DFT results

K2ZrF6 (C2/c, monoclinic)
functional: r2SCAN meta-GGA
mean atomic volume: 14.4 Å³/atom
experiment: volume = 14.49 Å³/atom (295 K, diffraction)

ScRhSi (Pnma, orthorhombic)
functional: r2SCAN meta-GGA
mean atomic volume: 15.9 Å³/atom